When trigonal Nb3SBr4Cl3 (P3m1) is calculated with r2SCAN+rVV10, the modulus of elasticity in shear is 19 GPa and the E is 47 GPa.

When orthorhombic Ba3Ga3Si (Imm2) is calculated with r²SCAN, the modulus of elasticity in shear is 20 GPa and the E is 50 GPa.

We ran r²SCAN on NbSbO5 (C2/c) and found that its modulus of elasticity in shear is 101 GPa and its E is 259 GPa.

We ran r²SCAN on hexagonal Sc6OsBi2 (P-62m) and found that its modulus of elasticity in shear is 43 GPa and its E is 109 GPa.

We ran r²SCAN on rhombohedral Mn12Ge5 (R32) and found that its modulus of elasticity in shear is 40 GPa and its E is 102 GPa.

When ZrWMo (Imma) is calculated with r²SCAN, the modulus of elasticity in shear is 76 GPa and the E is 204 GPa.

We ran r²SCAN on MgZn2Se3 (Cmc21) and found that its modulus of elasticity in shear is 24 GPa and its E is 63 GPa.

When wolframite indium tantalate is calculated with r²SCAN, the modulus of elasticity in shear is 76 GPa and the E is 202 GPa.

When orthorhombic InSiP (Imm2) is calculated with r2SCAN+rVV10, the modulus of elasticity in shear is 43 GPa and the E is 108 GPa.

We ran r²SCAN on rhombohedral Sc2VCo3 (R-3m) and found that its modulus of elasticity in shear is 66 GPa and its E is 174 GPa.

We ran r²SCAN on tetragonal Sr2AlO3F (P4/nmm) and found that its modulus of elasticity in shear is 67 GPa and its E is 168 GPa.

We ran r²SCAN on Pd6AlSe2 (I4mm) and found that its modulus of elasticity in shear is 31 GPa and its E is 86 GPa.

When Y5SiS4 (I4/m) is calculated with r²SCAN, the modulus of elasticity in shear is 57 GPa and the E is 141 GPa.

When rhombohedral Rb2TiTeO6 (R3) is calculated with r2SCAN+rVV10, the modulus of elasticity in shear is 36 GPa and the E is 93 GPa.

When monoclinic Hf4C3 (C2/m) is calculated with r²SCAN, the modulus of elasticity in shear is 145 GPa and the E is 347 GPa.

We ran r²SCAN on HgPo (Fm-3m) and found that its modulus of elasticity in shear is 15 GPa and its E is 41 GPa.

We ran r2SCAN+rVV10 on orthorhombic HgSnSe (Cmme) and found that its modulus of elasticity in shear is 11 GPa and its E is 30 GPa.

We ran r²SCAN on hexagonal HoFe3Ge2 (P63/mmc) and found that its modulus of elasticity in shear is 58 GPa and its E is 150 GPa.

When triclinic Sc5MoN6 (P-1) is calculated with r²SCAN, the modulus of elasticity in shear is 172 GPa and the E is 410 GPa.

We ran r²SCAN on rhombohedral CdInPSe (R3m) and found that its modulus of elasticity in shear is 24 GPa and its E is 64 GPa.

We ran r²SCAN on pyrochlore gadolinium stannate and found that its modulus of elasticity in shear is 99 GPa and its E is 251 GPa.

When Fe2SiO4 (Pnma) is calculated with r2SCAN+U, the modulus of elasticity in shear is 46 GPa and the E is 124 GPa. As measured, it has a shear modulus of 51 GPa (fayalite, 298 K, polycrystalline average) and a Young's modulus of 141 GPa (296 K, from the bulk modulus and Poisson's ratio measured by Chung).

When hexagonal KSi2O3N (P6322) is calculated with r²SCAN, the modulus of elasticity in shear is 54 GPa and the E is 131 GPa.

When triclinic ZnHPO4·H2O (P-1) is calculated with r2SCAN+rVV10, the modulus of elasticity in shear is 24 GPa and the E is 62 GPa.

We ran r²SCAN on monoclinic SnGe2O6 (C2/c) and found that its modulus of elasticity in shear is 50 GPa and its E is 124 GPa.

When Rh2O3(II)-type aluminum oxide is calculated with r²SCAN, the modulus of elasticity in shear is 164 GPa and the E is 406 GPa. Measurements on Al2O3 (corundum, R-3c) find a Young's modulus of 380 GPa (synthetic). Measurements on Al2O3 (phase not stated) find a shear modulus of 150 GPa (298 K).

We ran r²SCAN on ZnBeGe2N4 (I-4) and found that its modulus of elasticity in shear is 124 GPa and its E is 308 GPa.

When La2O2(O2) (C2/m) is calculated with r²SCAN, the modulus of elasticity in shear is 53 GPa and the E is 141 GPa.

When YbFe6Ge6 (P6/mmm) is calculated with r²SCAN, the modulus of elasticity in shear is 83 GPa and the E is 205 GPa.

When V3CAs (Cmcm) is calculated with r²SCAN, the modulus of elasticity in shear is 87 GPa and the E is 229 GPa.

We ran r²SCAN on orthorhombic Ga2AlN3 (Cmc21) and found that its modulus of elasticity in shear is 120 GPa and its E is 300 GPa.

We ran r²SCAN on La2Cu2Al (C2/c) and found that its modulus of elasticity in shear is 19 GPa and its E is 52 GPa.